Simulation summary

compound  space group  case  method  volume [Å³ per atom]  experimental value
HgIn  R-3m  -  MACE-MPA-0 (machine-learned potential)  27.1  volume = 24.12 Å³/atom (diffraction)
Mg2TiGeO6  R3  -0.8% biaxial strain in the (0001) plane  rigid-ion Morse (force field)  10.1  -
wurtzite InSb  -  -  r2SCAN  35.2  InSb (F-43m): volume = 33.98 Å³/atom (diffraction)
YTaO4  I-4m2  biaxially strained by +2.4% in the (001) plane  MACE-MPA-0+D3(BJ) (machine-learned potential)  15.3  unstrained YTaO4 (P2/c): volume = 12.25 Å³/atom (diffraction)
ordered Na0.5Li0.5Si  Imm2  external pressure of 3 GPa  PBE  22.5  -
Li8IrO6  P63cm  -  PBE  9.9  -
CuO  P42/mmc  -1.2% biaxial strain in the (001) plane  SevenNet-l3i5 (machine-learned potential)  11.0  unstrained CuO (C2/c): volume = 10.11 Å³/atom (diffraction)
Ga3Sb2P5  R3m  -  PBE  22.3  -